First-principles data

PBE predicts that ZnSiN2 (R3m) (+1.5% biaxial strain in the (0001) plane, other dimensions held) has a ΔE vs. the undeformed cell of 6.017 meV/atom and an average in-plane stress (tensile positive) of 5.958 GPa.
RPBE predicts that Ge1 S4 Sb1 Sc1 (I4̄m2) has a ΔH_f of -0.69 eV atom⁻¹.
PBE gives Fe5B2Si (I4/mcm) (-2.4% biaxial strain in the (001) plane, other dimensions held) a near-Fermi-level density of states (DOS, window half-width ≈ 0.4 eV) of 0.856 states/eV per atom, a DOS spin polarization near E_F of -39.64 %, a maximum local spin moment of 1.888 μ_B and an average in-plane stress (tensile positive) of -12.93 GPa.
PBE predicts that an ultrathin sheet of Nb1 S2 Se2 W1 has an E_vac − E_F of 5.55 eV.
PBE gives Bi1 H1 Sr2 (P4/mmm) a ΔH_f of -0.71 eV atom⁻¹.
PBE predicts that ordered InSb₀.₇₅P₀.₂₅ (P4̄3m) has a ΔH_f of -0.12 eV atom⁻¹.
HSE06@PBE gives O4 W1 Zn1 (P2/c) (uniaxial strain ε = -0.75% along [100]) a calculated E_gap of 4.75 eV.
PBEsol gives cubic Ba₂CaWO₆ ((001) in-plane biaxial strain of +1.6%) a ΔE vs. the undeformed cell of 5.752 meV/atom and an average in-plane stress (tensile positive) of 4.025 GPa.
r2SCAN gives Sr3HfSn2O9 (P4/mmm) a ΔH_f of -2.90 eV atom⁻¹.
PBEsol predicts that Zn2SeTe (R3m) (+1.5% biaxial strain in the (0001) plane, other dimensions held) (remark: without LO-TO splitting) has a highest phonon wavenumber at q = 0 (without LO–TO splitting) of 206 cm^-1.
PET-OMat-S+D3(BJ) (machine-learned potential) gives zinc-blende InP (F-43m) (+1.6% uniaxial strain along [001]) a ΔE vs. the undeformed cell of 1.173 meV/atom and a uniaxial stress (+ tensile, − compressive) of 0.898 GPa.
MACE-MPA-0 (machine-learned potential) predicts that Cr1 O3 V1 (R3̄) has an isotropic shear modulus μ (Hill approximation) of 78.02 GPa, a Hill-averaged Young's modulus of 208.5 GPa, an elastic modulus C11 of 324.2 GPa, an elastic modulus C12 of 171.0 GPa, an elastic modulus C13 of 159.7 GPa and an elastic modulus C33 of 284.2 GPa.
PBE+U predicts that Sm2CoPtO6 (P21/c) has a mean atomic volume of 12.3 Å³/atom.
EAM (force field) gives Re1 W3 (Immm) (remark: without LO-TO splitting) a highest phonon wavenumber at q = 0 (without LO–TO splitting) of 199 cm^-1.
r2SCAN predicts that ordered Mg₀.₅Zn₀.₅Se (R3m) has a calculated E_gap of 2.41 eV.
LAK predicts that CoSe (P63/mmc) has a mean atomic volume of 15.4 Å³/atom. In the lab, CoSe (P63/mmc) shows a volume of 15.12 Å³/atom (diffraction).